First-principles data

optB86b-vdW gives a (110)-oriented surface of Nb$_{3}$In intermetallic in P4/mmm, No. 123 (film 7.2 angstroms in thickness) a calculated band gap of 0.0 eV. As measured, bulk Nb3In (Pm-3n) has a band gap of 0 eV (a metal, no gap).
HISS gives a (010)-oriented surface of Ag$_{2}$GeSbS$_{4}$ in Pmn2$_{1}$, No. 31 (film 12.0 angstroms in thickness) a calculated band gap of 0.0 eV.
HISS predicts that Hg$_{2}$Zn$_{3}$SeTe$_{4}$ in R3m, No. 160 has a calculated band gap of 0.8 eV.
HSE03 predicts that copper molybdenum oxide (CuMoO$_{4}$) in Cmcm, No. 63 has a calculated band gap of 3.1 eV.
HSE12s predicts that Ag$_{2}$HgGeSe$_{2}$Te$_{2}$ in C2, No. 5 has a calculated band gap of 0.8 eV.
HSE06 hybrid DFT gives a (100)-oriented surface of tungsten chromium boride (W$_{3}$CrB$_{4}$) in Imm2, No. 44 (film 6.1 angstroms in thickness) a calculated band gap of 0.0 eV.
HSE06 hybrid DFT predicts that a film with its surfaces parallel to the (100) planes of TiPt$_{8}$ intermetallic (t ≈ 8 Å, outermost Pt atoms replaced with Pd) has a calculated band gap of 0.0 eV.
r2SCAN+SOC gives indium telluride (In$_{2}$Te) in Cmcm, No. 63 a calculated band gap of 0.0 eV.
HSE06 hybrid DFT gives Ir21AlCd2 in Immm a calculated band gap of 0.0 eV.
r2SCAN+rVV10 gives a (110)-oriented surface of Ba$_{2}$PoMnO$_{6}$ in Fm-3m, No. 225 (film 5.8 angstroms in thickness) (remark: not the ground state) a calculated band gap of 1.6 eV.
PBEsol0 gives ordered BaTe$_{0.5}$Se$_{0.5}$ in P4/mmm, No. 123 a calculated band gap of 2.2 eV.
HISS+SOC gives titanium tantalum zinc carbide (TiTaZnC) in R3m, No. 160 a calculated band gap of 0.0 eV.